First-principles data

## HgHfF6 (space group R-3, no. 148)
DFT (PBEsol) results
remark: doubtful
cell volume per atom: 18 Å³ per atom

## Hf5ZrC (space group Cm, no. 8)
DFT-LDA results
remark: doubtful: it includes the strain energy of another functional's geometry
enthalpy of formation: -0.2 eV per atom

## SrZnSeO5 (space group C2/c, no. 15)
r2SCAN+D3(BJ)-ATM results
calculated Eg (direct): 1.631 eV

## SrCdSn2P4 (space group I-4)
DFT (PBEsol) results
electron effective mass m*: 0.07 m_0

## Nb3Mo3Ge2Si (space group P-62m, no. 189)
SevenNet-0 (machine-learned potential) results
isotropic shear modulus μ (Hill approximation): 36.65 GPa
Hill-averaged Young's modulus: 102.4 GPa
stiffness matrix element C11: 219.5 GPa
stiffness matrix element C12: 147.1 GPa
stiffness matrix element C13: 145.7 GPa
stiffness matrix element C33: 178.1 GPa

## Ag2ZnGeS4 (space group Pc, no. 7)
r2SCAN meta-GGA results
enthalpy of formation: -0.5 eV per atom
expt.: Ag2ZnGeS4 (phase not stated): formation enthalpy = -448.9 kJ/mol (298.15 K, from equilibrium with GeS, Ge and ZnS, extrapolated from about 500 K, EMF of galvanic cells)

## Cr2Co (space group Fd-3m, no. 227), biaxial ε∥ = -1.5%, (111) plane
PET-MAD-S 1.6 (machine-learned potential) results
E(ε) − E(0): 6.714 meV per atom
mean biaxial stress (tension positive): -6.521 GPa

## InAl4As2P3 (space group R3m, no. 160)
DD-r2SCANH results
calculated Eg (direct): 2.999 eV

## Mg3BN3 (space group P4/mmm)
r2SCAN meta-GGA results
cell volume per atom: 11 Å³ per atom
expt.: Mg3BN3 (P63/mmc): volume = 12.46 Å³/atom (diffraction)

## Rb3CdH5 (space group I4/mcm, no. 140), (001) biaxial strain, ε∥ = +2.4%, ε⊥ = 0
HSE06 hybrid DFT results
calculated band gap: 4.2 eV

## ordered Y2Se2.5S0.5 (space group P-1, no. 2)
DFT (PBEsol) results
hole effective mass (harmonic mean over directions): 0.398 m_0
isotropic shear modulus μ (Hill approximation): 29.06 GPa
Hill-averaged Young's modulus: 72.67 GPa
max. Γ phonon freq. (computed cell): 260.9 cm-1
Y2Se3–Y2S3 mixing energy (C2/c endmembers as reference): 8.286 meV per atom
Poisson's ratio νH in the Hill approximation: 0.250

## bismuth orthotantalate (space group I41/a, no. 88)
HISS results
calculated band gap: 5.2 eV
expt.: BiTaO4 (phase not stated): band gap = 2.6 eV

## Ti4Bi2Sb5As (space group Amm2, no. 38)
r2SCAN+D3(BJ)-ATM results
cell volume per atom: 21 Å³ per atom

## LiAgAsCl6 (space group C2)
DFT (PBEsol) results
remark: doubtful: the average over energy may be far from the value at the Fermi level itself, and can even change the other way
near-Fermi-level density of states (DOS, window half-width ≈ 0.2 eV): 0.449 states/eV per atom

## FeRu2Co3Ga6 (space group C2/m, no. 12)
r2SCAN+rVV10 results
near-Fermi-level density of states (DOS, window half-width ≈ 0.4 eV): 0.640 states/eV per atom
FeCoGa2–RuCoGa2 mixing energy (P4/mmm endmembers as reference): 29.81 meV per atom

## sulfuryl dichloride (space group Fdd2, no. 43), pressure: 2 GPa
HSE06+D3 results
remark: doubtful: it relaxed to a cell whose proportions differ from the given one's by over 8%
lowest zone-center optical phonon frequency (negative if imaginary): -39.10 cm-1

## calcium metagermanate perovskite (space group Pnma, no. 62), biaxial ε∥ = -1.5%, (100) plane
DFT-LDA results
calculated band gap: 2.5 eV

## Na2CdGeSe4 (space group I-42m, no. 121)
DFT (PBEsol) results
lowest zone-center optical phonon frequency (negative if imaginary): 52.03 cm-1

## Ag3TiF7 (space group R3m, no. 160)
G0W0+BSE results
binding energy E_bind of the lowest momentum-direct exciton: 1.107 eV
photon energy of the first optically allowed exciton resonance: 2.651 eV

## ScZrCu2 (space group P4mm)
MACE-MPA-0 (machine-learned potential) results
enthalpy of formation: -0.2 eV per atom

## Sr2IrCuC (space group P4/mmm)
r2SCAN meta-GGA results
enthalpy of formation: -0.2 eV per atom

## CaScZn4 (space group Pmmm), +1% biaxial strain in the (001) plane
PET-MAD-S 1.6 (machine-learned potential) results
cell volume per atom: 19 Å³ per atom

## WRu2Pt (space group P4/mmm, no. 123)
SevenNet-0 (machine-learned potential) results
enthalpy of formation: -0.2 eV per atom

## CaAlNbIr2 (space group I-4m2, no. 119)
DFT (PBEsol) results
near-Fermi-level density of states (DOS, window half-width ≈ 0.2 eV): 0.799 states/eV per atom
isotropic shear modulus μ (Hill approximation): 35.91 GPa
Hill-averaged Young's modulus: 99.58 GPa
stiffness matrix element C11: 166.5 GPa
stiffness matrix element C12: 128.1 GPa
stiffness matrix element C13: 126.2 GPa

## Ba2SrH3O3Br3 (space group R3)
optB88-vdW results
cell volume per atom: 22 Å³ per atom

## titanium monoarsenide (space group P63/mmc, no. 194), uniaxial [11-20] strain of +4.5%
HSE06 hybrid DFT results
calculated band gap: 0.0 eV

## In6GaP2As5 (space group R3m, no. 160)
r2SCAN0 results
calculated band gap: 1.2 eV

## Ti4GaSn (space group P-6m2, no. 187)
HSE03 results
remark: without LO-TO splitting
highest-frequency Γ mode without LO–TO splitting: 315 cm-1

## wurtzite aluminum monophosphide (space group P63mc, no. 186), biaxial ε∥ = +1%, (0001) plane
DFT (PBEsol) results
E(ε) − E(0): 2.367 meV per atom
mean biaxial stress (tension positive): 1.841 GPa

## Ba2TlNbO6 (space group Fm-3m, no. 225)
HSE06 hybrid DFT results
calculated Eg (direct): 4.077 eV

## ordered InP0.6As0.4 (space group Imm2, no. 44)
DFT (PBEsol) results
isotropic shear modulus μ (Hill approximation): 29.96 GPa
Hill-averaged Young's modulus: 77.41 GPa
Poisson's ratio νH in the Hill approximation: 0.292
empirical Vickers hardness estimate: 4.525 GPa
longitudinal wave speed cL in a polycrystal: 4.461 km/s

## Pt4AlGa3Ge4 (space group P-43m)
r2SCAN meta-GGA results
near-Fermi-level density of states (DOS, window half-width ≈ 0.4 eV): 0.334 states/eV per atom
max. Γ phonon freq. (computed cell): 270.8 cm-1
PtGaGe–PtAlGe mixing energy (F-43m endmembers as reference): -1.070 meV per atom